Simulation summary

At the rVV10 level, Nb$_2$TiSnS$_8$ (P$\bar{1}$) shows a lowest zone-center optical phonon frequency (negative if imaginary) of -65.80 cm-1.
According to DFT (r2SCAN), brookite titanium(IV) oxide (Pbca) (under uniaxial strain of -1.6% in the [001] direction) has a static ε$_r$ of 60.3. Measurements on unstrained TiO2 (brookite, Pbca) find a static permittivity of 80 (natural mineral sample).
At the DFT (PBEsol) level, Hf$_4$Fe (I4/m) (external pressure of 6 GPa) shows a lattice parameter a of 7.555 Å, a length of lattice vector c of 3.150 Å, a crystal density of 14.22 g/cm³, a mean nearest-neighbor separation of 2.668 Å and an avg. NN distance at the Hf site (12 neighbors) of 2.986 Å.
According to DFT (r2SCAN), wurtzite magnesium selenide (P6$_3$mc) ((11$\bar{2}$0) plane strained biaxially by +0.75%) has a (11$\bar{2}$0) out-of-plane strain of -0.735 %.
At the optB86b-vdW level, Ni2PdS4 (Cmmm) (at 6 GPa) shows a density of states within about 0.2 eV of the Fermi energy of 0.551 states/eV per atom.
At the DFT (r2SCAN) level, zinc germanium diphosphide (ZnGeP$_2$) (P$\bar{4}$m2) shows a mean atomic volume of 19.8 Å^3/atom. When ZnGeP2 (I-42d) is measured, the volume is 20.05 Å³/atom (diffraction).
At the DFT (PBEsol) level, Al$_4$AsSbBi$_2$ (P2/m) (external pressure of 0.5 GPa) shows a lowest zone-center optical phonon frequency (negative if imaginary) of -31.09 cm-1.
At the HISS level, HfTaPdSi$_2$ (Cm) shows a density of states within about 0.4 eV of the Fermi energy of 0.230 states/eV per atom and an enthalpy of mixing ΔH$_{mix}$ from the Immm end members Hf$_2$PdSi$_2$ and Ta$_2$PdSi$_2$ of -17.10 meV atom⁻¹.
According to rev-vdW-DF2, LuMoN$_3$ (Ama2) (remark: doubtful: it includes the strain energy of another functional's geometry) has an enthalpy of formation of -1.06 eV per atom.
According to TM, LiNbO3-type ZnPbO$_3$ (remark: doubtful: the cell isn't fully relaxed) has an enthalpy of formation of -1.17 eV per atom.
According to DFT (PBEsol), Sc6N3S2O (C2/m) has a compression modulus of 159 GPa.
At the r2SCAN+rVV10 level, SnGe3S4 (Pm) (+1.2% biaxial strain in the (001) plane) shows a strain energy per atom of 1.801 meV atom⁻¹ and an average in-plane stress (σ$_{xx}$ + σ$_{yy}$)/2 (tensile > 0) of 1.073 GPa.
At the DFT (PBEsol) level, Be$_2$Zn$_2$TeSe$_3$ (Pm) ((100) plane strained biaxially by -2%) shows a lowest zone-center optical phonon frequency (negative if imaginary) of 50.03 cm-1, an average high-frequency dielectric constant of 7.222 and a polarization-averaged long-wavelength refractive index of 2.687.
At the TASK level, β-tungsten silicide (under uniaxial strain of -0.5% in the [1$\bar{1}$00] direction) shows a computed VBM–CBM gap of 0.22 eV. Experimentally, WSi2 (hexagonal, P6222) has a band gap of 0.4 eV (film, resistivity vs temperature).
At the Stillinger-Weber (force field) level, CdZn2S2Te (P3m1) shows a lowest zone-center optical phonon frequency (negative if imaginary) of 66.64 cm-1.
At the r2SCAN-L level, BiGaS$_3$ (P2$_1$/m) shows a harmonic average of the effective mass of holes over crystal directions of 1.677 m_0.
According to hybrid DFT (HSE06), Cd6Zn2SSe7 (P3m1) (+1.5% biaxial strain in the (0001) plane) has a (0001) out-of-plane strain of -1.158 %.
At the DFT (r2SCAN) level, geikielite (magnesium titanium trioxide) (under uniaxial strain of -3.6% in the [1$\bar{1}$00] direction) shows a lattice parameter a of 4.935 Å, a length of lattice vector c of 13.99 Å, a crystal density of 3.960 g/cm³, a mean nearest-neighbor separation of 1.886 Å, a minimum distance from O to its nearest neighbors of 1.845 Å and a maximum distance from O to its first-shell neighbors of 2.166 Å. In experiments on unstrained MgTiO3 (geikielite, R-3), a = 5.056, c = 13.902 Å (powder, 298 K, average of database entries) and the density is 3.976 g/cm³ (single crystal, natural mineral, may contain a little Fe, specific gravity).
At the DFT (r2SCAN) level, Na2PdO2 (Cmc21) (remark: doubtful) shows an electron effective mass m* of 1.44 m_0.
At the DFT (r2SCAN) level, NaInSnF$_6$ (P312) (remark: without LO-TO splitting) shows a top zone-centre optical mode of 544 cm-1.
At the DFT (r2SCAN) level, Fr$_2$AsOCl$_4$F (I4mm) shows an average high-frequency dielectric constant of 2.679, a polarization-averaged long-wavelength refractive index of 1.637 and a signed birefringence (n$_ε$ − n$_ω$) of -0.072.
At the PET-MAD-S 1.6+D3(BJ) (machine-learned potential) level, Mg8SeSTe6 (Pm) (-1% uniaxial strain along [010]) shows a mean atomic volume of 30.5 Å^3/atom.
At the DFT (r2SCAN) level, ZrZnCoAl (F-43m) (remark: without LO-TO splitting) shows a top zone-centre optical mode of 278 cm-1.
According to optB88-vdW, Cs$_3$TlF$_4$ (R3m) ((0001) plane strained biaxially by +1%) has a computed VBM–CBM gap of 4.16 eV.